Calculated properties

Within DFT-r2SCAN, the (110) facet of SC16 GaAs (4.9 Å film) (remark: doubtful: the cells may differ in a second way, such as a distortion that only some of them made, so their differences needn't come from the stated change) is found to have a VBM depth below vacuum of 5.22 eV. In the lab, GaAs (zinc blende, F-43m) shows an ionisation energy of 5.5 eV (single crystal, (110) face, cleaved in UHV).

A (112̄0) slab of GeTe (about 8 Å thick, with Pb for the outermost Ge) was studied in DFT-HSE06, where its VBM depth below vacuum equals 4.50 eV.

The (112̄0) facet of HgZnTe₂ (No. 160) (8.8 Å film) was studied in DFT (LDA), where its VBM depth below vacuum equals 5.22 eV.

The (112̄0) facet of hexagonal CsMgCl₃ (No. 194) (11.2 Å film) was studied in DFT-PBE, where its VBM depth below vacuum equals 6.76 eV.

Within LDA+U, a two-dimensional crystal of H₂CuSO₅ (No. 2) (1 layer) is found to have a VBM depth below vacuum of 7.64 eV.

The (100) facet of YTaO₄ (No. 4) (15.3 Å film) was studied in DFT (LDA), where its VBM depth below vacuum equals 7.12 eV.

Within DFT-PBE, the (010) surface of AlGa3N4 (Cm) (8.0 Å film) is found to have a VBM depth below vacuum of 5.74 eV.

The (110) facet of zinc-blende AlP (9.7 Å film) was studied in DFT-HSE06, where its VBM depth below vacuum equals 6.22 eV.

Within rev-vdW-DF2, the (110) facet of SnSi₂ (No. 74) (9.7 Å film, hydrogen-capped) is found to have a VBM depth below vacuum of 4.78 eV.

Within DFT (LDA), a two-dimensional crystal of 3R-WS₂ (2 layers) (remark: doubtful) is found to have a VBM depth below vacuum of 5.44 eV. In experiments on WS2 (R3m), the ionisation energy is 5.74 eV (film, 1 layer).

The (010) surface of ZnWO4 (P2/c) (17.5 Å film) was studied in DFT-PBE, where its VBM depth below vacuum equals 7.19 eV.

The (110) facet of thortveitite-type In₂Ge₂O₇ (10.6 Å film) was studied in DFT-PBE, where its VBM depth below vacuum equals 7.39 eV.

Within PBE+D3(BJ), a two-dimensional crystal of BiSbTe₃ (No. 160) (3 layers) (remark: doubtful) is found to have a VBM depth below vacuum of 4.76 eV.

The (001) facet of GeSiO₄ (No. 13) (4.7 Å film) was studied in HSE06@PBE, where its VBM depth below vacuum equals 9.07 eV.

The (11-20) surface of ScInAl2N4 (R-3m) (6.2 Å film) was studied in rev-vdW-DF2, where its VBM depth below vacuum equals 4.81 eV.

The (010) facet of InAl₂AsBi₂ (No. 8) (8.9 Å film) was studied in LAK, where its VBM depth below vacuum equals 4.60 eV.

Within HSEsol, the (112̄0) facet of MgZnNF (No. 187) (5.3 Å film) is found to have a VBM depth below vacuum of 5.33 eV.

Within DFT-PBEsol, a neutral Hf-on-Zr antisite defect in a sheet of Hf₂ZrSeS₅ (36-atom cell) is found to have a VBM depth below vacuum of 6.15 eV.

The (010) facet of Cd₃S₂Se (No. 44) (6.3 Å film) was studied in DFT-r2SCAN, where its VBM depth below vacuum equals 5.88 eV.

Within DFT-PBEsol, a two-dimensional crystal of MoS₂ is found to have a VBM depth below vacuum of 5.94 eV.

The (101̄0) facet of ZrSiC₂ (No. 186) (8.5 Å film) was studied in DFT-PBE, where its VBM depth below vacuum equals 3.11 eV.

The (100) surface of MgSb2O6 (P42/mnm) (7.0 Å film) was studied in DFT-PBEsol, where its VBM depth below vacuum equals 8.19 eV.

The (010) facet of AuAlAsBr (No. 9) (13.7 Å film) was studied in DFT-PBE, where its VBM depth below vacuum equals 5.33 eV.

Within DFT-HSE06, a substitutional Si impurity in a sheet of C (1.85% Si) (remark: doubtful: the k-mesh, or the interpolation on it, may be too coarse) is found to have a VBM depth below vacuum of 4.48 eV.

Within LDA+SOC, the (001) surface of rock-salt NaBr (Fm-3m) (12.1 Å film) is found to have a VBM depth below vacuum of 6.45 eV.

A sheet of MoSSe (Cm) (5 layers) was studied in vdW-DF (remark: doubtful), where its VBM depth below vacuum equals 5.34 eV.

Within DFT-PBE, the (112̄0) facet of 2H-SiC (No. 186) (12.3 Å film, hydrogen-capped) is found to have a VBM depth below vacuum of 5.00 eV.

Within DFT-HSE06, the (010) facet of orthorhombic CsPbBr₃ (6.8 Å film) is found to have a VBM depth below vacuum of 6.53 eV. In experiments on CsPbBr3 (orthorhombic perovskite, Pnma), the ionisation energy is 5.3 eV (polycrystalline film, measured in air, photoelectron spectroscopy in air).

Within DFT-PBE, a sheet of SnGeSb4Te4Se4 is found to have a VBM depth below vacuum of 4.82 eV.

Within HSE06@PBE, a sheet of BN (Fmm2) (3 layers) is found to have a VBM depth below vacuum of 6.52 eV.

Within r²SCAN+D3(BJ), the (112̄0) facet of Ga₂S₃ (No. 167) (9.3 Å film) is found to have a VBM depth below vacuum of 6.64 eV.

A sheet of 1T-HfSe2 (P-3m1) (5 layers) was studied in PBE+D3(BJ), where its VBM depth below vacuum equals 5.43 eV.